DFT results

We ran GGA-PBEsol on HgBaAsH [#129] (-1.5% biaxial strain in the (001) plane) and found that its lattice parameter along the a axis is 4.462 Å, its D_calc is 7.952 g/cm³, its mean nearest-neighbour distance is 2.710 Å, its shortest H–neighbor distance in the first coordination shell is 2.613 Å, its longest H–neighbour distance in the first coordination sphere is 2.613 Å and its strain along the (001) plane normal is 3.025 %.

We ran GGA-PBEsol on LiAgRh4 [#47] (+3.6% shear strain between [010] and [001]) and found that its lowest Γ-point phonon frequency excluding acoustic modes (imaginary reported as negative) is 77.07 cm⁻¹.

When Zr3S2Se4 [#146] (at 1.5 GPa) is calculated with r²SCAN+D3(BJ), the V/N is 23.6 Å^3/atom.

When manganese disilicide (MnSi2) [#225] is calculated with MACE-MPA-0 (machine-learned potential), the c11 is 13.34 GPa, the c12 is 126.4 GPa and the c44 is -41.82 GPa.

We ran r²SCANh on Al3P2As [#156] and found that its calculated lowest direct bandgap is 3.434 eV.

We ran HSE on In2Ga2PSbAs2 [Pm] and found that its E_form is -0.32 eV per atom.

We ran r²SCAN on VTiB4 [#71] and found that its E_form is -0.94 eV per atom.

We ran PET-MAD-S 1.6 (machine-learned potential) on dilanthanum trisulfide (La2S3) [#12] and found that its V/N is 31.3 Å^3/atom. When La2S3 (Pnma) is measured, the volume is 25.78 Å³/atom (diffraction).

We ran r²SCAN on IrRu2W [#63] and found that its density of states within about 0.2 eV of the Fermi energy is 0.596 states/eV per atom.

When SnAgTi [#194] is calculated with GGA-PBEsol, the Debye temperature (elastic) is 290.1 K.

We ran GGA-PBEsol on AuNbTiHf [#99] and found that its density of states within about 0.2 eV of the Fermi energy is 1.005 states/eV per atom, its avg. Fermi velocity v_F is 3.627 10⁵ m/s, its shear modulus (VRH average) is 48.72 GPa, its Hill Young's modulus E_H is 132.0 GPa, its c11 is 190.2 GPa and its c12 is 142.1 GPa.

We ran r²SCAN+D3(BJ) on Hf2SnS4Se2 [P-3m1] and found that its lowest Γ-point phonon frequency excluding acoustic modes (imaginary reported as negative) is 17.34 cm⁻¹.